{"compound": "SrSc₄Si₅O₁₇", "space_group": "No. 11", "method": "DFT-r2SCAN", "shear modulus [GPa]": 68, "elastic modulus (E) [GPa]": 174}
{"compound": "MgRh₆SiAs₃(101̄1) surface", "space_group": "No. 187", "method": "DFT-r2SCAN", "E_surf [J/m^2]": 1.49}
{"compound": "ordered BeTe₀.₅Se₀.₅", "space_group": "No. 122", "method": "DFT-HSE06", "computed E_gap [eV]": 2.93}
{"compound": "cubic strontium ferrate(IV)", "system": "double counting: fixed, kelvin: 600", "method": "r2SCAN+DMFT at 600 K with a fixed double counting, paramagnetic", "gap in the paramagnetic DMFT spectral function [eV]": 0.0, "largest long-lived local moment along one axis in paramagnetic DMFT [μB]": 2.20, "largest equal-time local moment along one axis in DMFT [μB]": 2.58, "experiment": "SrFeO3 (Pm-3m): band gap 0.0 eV (film, ellipsometry)"}
{"compound": "SrLaScO₄(001) surface", "space_group": "No. 36", "method": "DFT-r2SCAN", "E_surf [J/m^2]": 1.05}
{"compound": "Mg2AlAsN4", "space_group": "Pmn21", "method": "a calculation of effective masses (r2SCAN on HSE06's structure, without spin-orbit coupling)", "remark": "or more", "maximum eigenvalue of the hole effective-mass tensor [m0]": 50}
{"compound": "ordered MgTe₀.₇₅Se₀.₂₅(113) surface", "space_group": "No. 115", "method": "r2SCAN+rVV10", "E_surf [J/m^2]": 0.57}
{"compound": "Hg₂BeTe₃", "space_group": "No. 9", "method": "r2SCAN+rVV10", "V/N [Å^3/atom]": 29.9}
{"compound": "Sr3Pd4In4", "space_group": "Immm", "method": "DFT-r2SCAN", "ΔH_f [eV per atom]": -0.70}
{"compound": "(H3O)4HfTaF12", "space_group": "P-1", "method": "r2SCAN+rVV10", "remark": "the magnetic order is undecided", "maximum local magnetic moment [μB]": 0.37, "magnetic polarization J [T]": 0.04, "energy by which FM order is favored over the best competing order [meV per magnetic atom]": 0.0}
{"compound": "PbMg₈Hg₃S₁₂", "space_group": "No. 1", "method": "r2SCANh", "ΔH_f [eV per atom]": -1.20}
{"compound": "LiAg₄₀Au₁₅", "space_group": "No. 1", "method": "DFT-r2SCAN", "magnetic moment [μ_B/atom]": 0.00}